DFT results

With DFT-LDA, we obtain for YCs3Br6 (Fm-3m, No. 225) (at 6 GPa) a mean atomic volume of 35 Å³/atom.

Calculations on TiMgO3 (P4mm, No. 99) with HSE yield a calculated minimum direct energy gap of 4.940 eV. As measured, TiMgO3 (geikielite, R-3) has a band gap of 3.7 eV.

Calculations on Ag2GaAlS4 (I-4) (+0.8% biaxial strain in the (001) plane) with WC yield an E(ε) − E(0) of 0.542 meV/atom and an avg. in-plane stress (+ = tension) of 0.497 GPa.

With MACE-MPA-0 (machine-learned potential), we obtain for TiRuCN (P6_3mc, No. 186) a lowest ω_opt(Γ) (< 0 if imaginary) of 51.72 1/cm.

Calculations on MgZnGa4O8 (F-43m) with HSE06@PBE yield a calculated minimum direct energy gap of 4.733 eV. Measurements on Zn0.5Mg0.5Ga2O4 (alloy, spinel, Fd-3m) find an optical gap of 4.75 eV (single crystal, optical absorption).

Calculations on a two-dimensional structure of W3S4Se2 with GGA-PBE yield an E_vac − E_VBM of 5.4 eV.

With GGA-PBE, we obtain for AlInSb2 (P3m1, No. 156) (remark: doubtful: the gap is so narrow that the bands may be crossed or inverted) a calculated minimum direct energy gap of 0.044 eV.

With HSE06@PBE, we obtain for α-AlH3 (-1.5% biaxial strain in the (10-10) plane) a calculated band gap Eg of 3.8 eV. In the lab, unstrained AlH3 (R-3c) shows an optical gap of 3.72 eV (powder, UV-vis diffuse reflectance absorption edge).

Calculations on MoW3S8 (P-6m2, No. 187) (on the lattice of W3MoSe8) with rev-vdW-DF2 yield an average nearest-neighbour interatomic distance of 2.448 Å and a mean distance between the sulfur site and the 3 closest atoms of 2.448 Å.

With GGA-PBEsol, we obtain for a two-dimensional structure of GaIn5S6 a calculated minimum direct energy gap of 2.058 eV.

Calculations on Bi2CuAgLi4 (R3m, No. 160) with GGA-PBE yield a calculated band gap Eg of 0.0 eV.

Calculations on tetragonal LaOF (P4/nmm) with GGA-PBEsol yield a unit cell dimension a of 4.037 Å, a c-axis lattice parameter of 5.773 Å, a density of 6.138 g/cm^3, an average nearest-neighbour interatomic distance of 2.449 Å, a shortest F–neighbor distance in the first coordination shell of 2.600 Å and a maximum first-shell F–neighbour separation r_max of 2.887 Å. When it is measured, a = 4.091, c = 5.837 Å (tetragonal, powder, phase in 20% SrO/LaF3 catalyst, XRD). When LaOF (phase not stated) is measured, the density is 6.02 g/cm³.

Calculations on Al3Sc4N7 (Immm, No. 71) with MACE-MPA-0 (machine-learned potential) (remark: without LO-TO splitting) yield a highest phonon wavenumber at q = 0 (without LO–TO splitting) of 705 1/cm.

Calculations on CuAgLa2Si2 (P-6m2, No. 187) (+1.6% uniaxial strain along [0001]) with GGA-PBEsol yield an average lateral strain of -0.385 %.

With GGA-PBE, we obtain for TiZrHfN3 (P-6m2, No. 187) (+1% biaxial strain in the (0001) plane) a calculated band gap Eg of 0.0 eV.

Calculations on ZrMgCSe (P3m1, No. 156) with GGA-PBEsol yield an E_f of -0.2 eV per atom.

With GGA-PBEsol, we obtain for Zn6S2Se3Te (Cm, No. 8) (-3.6% uniaxial strain along [010], other dimensions held) an E(ε) − E(0) of 11.17 meV/atom and a σ (uniaxial, tension positive) of -4.436 GPa.

Calculations on Ga2Ca3N4 (C2/c, No. 15) (on the lattice of Ca3Al2N4) with GLLB-SC yield a calculated minimum direct energy gap of 3.909 eV.

With GGA-PBEsol, we obtain for Al2GaN3 (I-4m2, No. 119) a mean atomic volume of 11 Å³/atom.

Calculations on fergusonite TaLuO4 (C2/c, No. 15) (at 5 GPa) with GGA-PBE yield a relative enthalpy ΔH vs. the P-4m2 polymorph of -170.6 meV/atom.

With GFN1-xTB (tight binding), we obtain for CaF2-type NiSi2 (-2% uniaxial strain along [001]) a lowest ω_opt(Γ) (< 0 if imaginary) of 168.2 1/cm.

With DFT-LDA, we obtain for Bi6Se2Te7 (C2/m) a calculated band gap Eg of 0.4 eV.

With GGA-PBE, we obtain for Hg2Cd3S3Se2 (R3m, No. 160) (-1% biaxial strain in the (0001) plane) (remark: without LO-TO splitting) a highest phonon wavenumber at q = 0 (without LO–TO splitting) of 271 1/cm.

With GGA-PBE, we obtain for SnRuSr2O6 (P4/mmm, No. 123) a unit cell dimension a of 4.013 Å, a c-axis lattice parameter of 8.182 Å, a density of 6.189 g/cm^3 and an average nearest-neighbour interatomic distance of 2.169 Å.